Relaxed structures from a DFT study of wurtzite CdSe (P63mc) with Al on 6.25% of the Cd sites (1.1×10²¹ cm⁻³); periodic array of neutral dopants, at the undoped r2SCAN+rVV10 lattice

They can include metastable forms, forms that only their symmetry keeps from distorting, and reference structures, such as a clean host or a free molecule. Many lattices were held, and may come from another functional.

A doped cell (AlCd15Se16), relaxed in r2SCAN on the undoped crystal's lattice:
{"group": "P3m1", "cell": {"a": 8.633, "c": 14.086}, "sites": [["Al", "1b", "1/3", "2/3", 0.9999], ["Cd", "1a", 0, 0, 0.2559], ["Cd", "1a", 0, 0, 0.7432], ["Cd", "1b", "1/3", "2/3", 0.502], ["Cd", "3d", 0.0048, 0.5024, 0.2475], ["Cd", "3d", 0.3277, 0.1639, 0.9989], ["Cd", "3d", 0.3371, 0.1686, 0.4988], ["Cd", "3d", 0.5005, 0.001, 0.7526], ["Se", "1a", 0, 0, 0.0666], ["Se", "1a", 0, 0, 0.5563], ["Se", "1b", "1/3", "2/3", 0.3139], ["Se", "1b", "1/3", "2/3", 0.8272], ["Se", "3d", 0.0008, 0.5004, 0.5649], ["Se", "3d", 0.0236, 0.5118, 0.0553], ["Se", "3d", 0.3301, 0.165, 0.812], ["Se", "3d", 0.338, 0.169, 0.3094]]}
